Computed values

| formula | symmetry | system | experiment | functional | remark | result |
|---|---|---|---|---|---|---|
| Ba2CaCu2O8Tl2 | I4/mmm | at a pressure of 16 GPa | - | r2SCAN | - | change in volume -11.66 % |
| Mn7Sn | Fm-3m | - | - | PBEsol | doubtful | net moment 1.0 μB per atom |
| C14H16Ag2N6O8 | P-1 | at a pressure of 4 GPa | - | GW (G0W0 from r2SCAN) | - | calculated band gap 4.5 eV |
| AgAl8Ir2Ni2Rh3 | Amm2 | - | - | optB88-vdW | - | density of states within about 0.4 eV of the Fermi level 0.395 states/eV per atom |
| CdPbSTe | R3m | - | - | r2SCAN | - | density 5.705 g/cm³; mean distance to the nearest neighbour 2.777 Å; lattice constant a 4.417 Å; lattice constant c 49.53 Å; mean distance from the Pb site to its 4 nearest neighbours 3.009 Å |
| Co4Mo3Ni5 | P4/mmm | -2.25% strain applied along the [110] axis | - | EAM (force field) | doubtful | uniaxial stress, positive in tension -1.360 GPa |
| C6H8N2O2 | P21/c | at a pressure of 8 GPa | - | r2SCAN+rVV10 | - | calculated smallest direct gap 2.242 eV |
| Cu2O5Y2 | P42/m | - | Cu2O5Y2 (Pna21): formation enthalpy = -2210 kJ/mol, or -2.545 eV/atom (powder, 298.15 K) | r2SCAN | - | energy of formation -2.4 eV per atom |
| AgF6Rb2Tl | C2/m | -1% strain applied along the [100] axis | - | HSE06 | - | longest distance from F to its first shell of neighbours 2.446 Å; mean transverse strain 0.370 % |
| Ge4STe3 | R3m | - | - | PBEsol | - | volume 25 Å³ per atom |
| InPt3 | I4/mmm | - | InPt3 (Pm-3m): volume = 15.86 Å³/atom (diffraction) | HSE03 | - | volume 16 Å³ per atom |
| CuPd9Sn2 | P4/mmm | -1% strain applied along the [110] axis | - | SOGGA | - | density of states within about 0.4 eV of the Fermi level 0.828 states/eV per atom |
| C11b PdTi2 | - | +1.5% shear deformation between [100] and [001] | - | PBEsol | - | density of states within about 0.2 eV of the Fermi level 0.621 states/eV per atom; mean Fermi velocity 4.233 10⁵ m/s; energy relative to the unstrained cell 0.948 meV/atom; shear stress 1.369 GPa |
| HSbTe2 | C2/m | - | - | LDA | - | energy of formation 0.0 eV per atom |
| Ge2SeTe | P21/m | +3.38% shear deformation between [100] and [010] | - | rev-vdW-DF2 | - | energy relative to the unstrained cell 4.808 meV/atom; shear stress 1.773 GPa |
| Y3P2 | R-3m | - | - | HSE06 | - | density of states within about 0.2 eV of the Fermi level 0.580 states/eV per atom |
| CoGeRhTi | R3m | - | - | PBEsol+DMFT | - | largest lasting moment of a d shell in the paramagnet 0.966 μB; largest instantaneous moment of a d shell 1.557 μB; mass enhancement of the quasiparticles 2.653 |
| MnS3Sn | P21/m | collinear AFM, moments changing sign from one (010) plane to the next | - | rev-vdW-DF2 | - | volume 23 Å³ per atom |
| Nb8CuNi3 | C2/m | - | - | MACE-MPA-0 (machine-learned potential) | without LO-TO splitting | top optical phonon 223 cm⁻¹ |
| CrFe2Ni5 | I4/mmm | -1% biaxial strain in the (001) plane | - | PBEsol | doubtful | lattice constant a 4.876 Å; lattice constant c 7.158 Å; density 8.922 g/cm³; mean distance to the nearest neighbour 2.438 Å; shortest distance from Fe to its first shell of neighbours 2.438 Å; longest distance from Fe to its first shell of neighbours 2.485 Å |
| A15 IrNb3 | - | -1.2% biaxial strain parallel to (111) | - | LDA | - | density of states within about 0.2 eV of the Fermi level 0.695 states/eV per atom |
| Ca2O6RuSc | C2/m | - | - | MACE-MPA-0 (machine-learned potential) | - | bulk modulus 150 GPa |
| La4PdCuZn2 | P-6m2 | - | - | rVV10 | - | elastic constant C33 30.83 GPa; elastic constant C44 14.94 GPa; Poisson's ratio (Hill average) 0.294; longitudinal speed of sound in a polycrystal 2.874 km/s; transverse speed of sound in a polycrystal 1.551 km/s; elastic Debye temperature 170.7 K |
| Sc2SeSi | R-3m | - | - | r2SCAN | - | lattice constant a 3.852 Å; lattice constant c 19.35 Å; density 3.947 g/cm³; mean distance to the nearest neighbour 2.721 Å; shortest distance from Sc to its first shell of neighbours 2.694 Å; longest distance from Sc to its first shell of neighbours 2.801 Å |
| BGaIr2 | Cmcm | - | - | PBEsol | - | calculated band gap 0.0 eV |
| pre-perovskite O3PbTi | I4/m | at a pressure of 10 GPa | - | HSE06 | - | calculated band gap 3.0 eV |
| Co4MnPd | P3m1 | - | - | SCAN+rVV10 | doubtful: it includes the strain energy of another functional's geometry | energy of formation 0.1 eV per atom |
| Gd2C | R-3m | - | - | HSE06 | - | volume 24 Å³ per atom |
| ReTi8 | I4/mmm | - | - | PBEsol | - | energy of formation 0.0 eV per atom |
| BiH56I9N4Si24 | P-1 | - | - | PBEsol | - | shear modulus (Hill average) 1.62 GPa; Young's modulus (Hill average) 4.06 GPa; Poisson's ratio (Hill average) 0.250; longitudinal speed of sound in a polycrystal 1.555 km/s; transverse speed of sound in a polycrystal 0.898 km/s |
| CoNi4Pt3 | Imm2 | -1% biaxial strain parallel to (100) | - | HSE06 | - | calculated band gap 0.0 eV |
| Pt2SnTe10V2 | Cm | - | - | r2SCAN+D3(BJ) | - | energy of formation -0.4 eV per atom |